{"formula": "InN", "sg": "F-43m", "xc": "r²SCAN+D4", "volume [Å³/atom]": 16, "lab value": "InN (P63mc): volume 15.39 Å³/atom (diffraction)"}
{"formula": "Mg3CdZn2S6", "sg": "P3m1", "xc": "MS2", "remark": "doubtful: it includes the strain energy of another functional's geometry", "formation energy [eV/atom]": -1.2}
{"formula": "NaLaHf2O6", "sg": "P4/mmm", "xc": "PBE0@PBE", "calculated smallest direct gap [eV]": 6.267}
{"formula": "VTi₂C₂N", "sg": "P-3m1", "xc": "PET-OMAD-S (machine-learned potential)", "volume [Å³/atom]": 9}
{"formula": "TiSnS₄", "case": "sheet", "xc": "PBE", "remark": "doubtful", "work function [eV]": 6.6}
{"formula": "Pb2HfTiO6", "sg": "Pmm2", "xc": "SevenNet-0 (machine-learned potential)", "lowest optical phonon at the zone centre (negative if imaginary) [cm⁻¹]": -40.72}
{"formula": "TaNbTe₄", "sg": "P-6m2", "case": "-2% (0001) biaxial strain", "xc": "rev-vdW-DF2", "volume [Å³/atom]": 26}
{"formula": "WMoS4", "case": "sheet, +0.75% biaxial strain in its plane", "xc": "PBE", "mean distance to the nearest neighbour [Å]": 2.419, "height between the outermost atoms [Å]": 3.119, "shortest distance from Mo to its first shell of neighbours [Å]": 2.421, "longest distance from Mo to its first shell of neighbours [Å]": 2.428}